First-principles data

With revPBE, we obtain for rock-salt NaCl [Fm-3m] (remark: of the electrons alone, at long wavelengths) a refraction index of 1.54 and a Δn of 0.000. In the lab, it shows a refractive index of 1.544 (halite, cubic, at 589 nm).
With HSEsol, we obtain for H4B2O4 [P21/c] a calculated electronic band gap of 6.19 eV.
Calculations on Pb5S2I6 [C2/m] (structure from r2SCAN with the rVV10 vdW correction) with LC-ωPBE yield a calculated electronic band gap of 6.76 eV. When Pb5S2I6 (C2/m) is measured, the band gap is 1.73 eV (diffuse reflectance).
With r²SCAN, we obtain for perovskite PrScO3 a ΔHf of -3.77 eV per atom.
With r2SCANh, we obtain for K2ReH9 [P-62m] a calculated minimum direct band gap of 6.46 eV.
With HSE06+D3, we obtain for TmPO4 [I41/amd] a modulus of elasticity in shear (isotropic) of 76.9 GPa, a polycrystalline Young's modulus E of 200 GPa, a polycrystalline Poisson's ratio ν of 0.302, a stiffness matrix element C11 of 322 GPa, a stiffness matrix element C12 of 34.4 GPa and a stiffness matrix element C13 of 108 GPa. Measurements on it find a Young's modulus of 162 GPa (polycrystal, 98% dense) and a Poisson's ratio of 0.303 (polycrystal, 98% dense).
Calculations on CeRu4P12 [Im-3] with HSE06 yield a local spin moment on Ce of 0.93 Bohr magnetons.
Calculations on MnP-type IrSi with r²SCAN yield a lattice parameter a of 5.536 angstrom, a b lattice parameter of 3.263 angstrom and a lattice parameter c of 6.257 angstrom. Measurements on it find a = 5.558, b = 3.211, c = 6.273 Å (diffraction, on the paper's own axes).
Calculations on ErPdSb [F-43m] with PBE0 yield a lattice parameter a of 6.512 angstrom. Measurements on ErPdSb (F-43m) find a = 6.472 Å (single crystal, single-crystal X-ray diffraction).
Calculations on monoclinic Ga2S3 with GGA-PBE yield a volume of 22.9 Å3/atom. In experiments on Ga2S3 (Cc), the volume is 21.34 Å³/atom (294 K, diffraction).
Calculations on Li2WO4 [R-3] with LAK yield a lattice parameter a of 14.343 angstrom and a lattice parameter c of 9.558 angstrom. As measured, it has a = 14.361, c = 9.602 Å (phenakite type, single crystal, X-ray diffraction).
Calculations on Na2ZnSn2S6 [Fdd2] with optB88-vdW yield a lattice parameter a of 13.101 angstrom, a b lattice parameter of 23.681 angstrom and a lattice parameter c of 7.269 angstrom. In the lab, it shows a = 12.951, b = 23.58, c = 7.285 Å (293 K, diffraction, on the paper's own axes).